EAM (force field) run on L12 Fe3Ni in Pm-3m, -3.6% biaxial strain parallel to (111), zero out-of-plane strain finished: E_strain = 60.74 meV atom⁻¹, ⟨σ∥⟩ (tension positive) = -30.29 GPa
PBEsol run on MoSiC2 in P63mc, ordered P3m1 structure with 50% unlike-atom pairs finished: near-Fermi-level density of states (DOS, window half-width ≈ 0.4 eV) = 0.502 states/eV per atom
PBEsol run on Si3Ge2Sn in P3m1, ε_biax = +0.5% in the (0001) plane finished: cell volume per atom = 23.3 Å3/atom
LAK run on Cr3Si in Pm-3n, -3.6% biaxial strain in the (111) plane finished: theoretical bandgap energy = 0.00 eV; vs experiment: unstrained Cr3Si (A15, Pm-3n): band gap = 0 eV (metallic, no gap)
PBEsol run on HfPtSi in Pnma, ε_biax = +2.4% in the (001) plane finished: E_strain = 19.68 meV atom⁻¹, ⟨σ∥⟩ (tension positive) = 8.040 GPa
r²SCAN run on niobium(IV) oxide in I41/amd, ε_biax = -0.5% in the (110) plane finished: cell volume per atom = 11.7 Å3/atom; vs experiment: unstrained NbO2 (I41/a): volume = 11.72 Å³/atom (diffraction)
PBE run on TaNbVN3 in P-6m2, P-6m2 order with 0% unlike pairs finished: cell volume per atom = 10.2 Å3/atom
LDA run on ordered MoS0.25Te1.75 in P3m1 (remark: doubtful: it includes the strain energy of another functional's geometry) finished: E_f = -0.31 eV per atom